Calculated properties

Crystal	Symmetry	Functional	Volume [Å³/atom]	experiment
tetragonal Mn2B	I4/mcm, No. 140	AM05	8	volume 9.29 Å³/atom (diffraction)
trigonal Al6NP4As	P3m1, No. 156	OFR2	19	-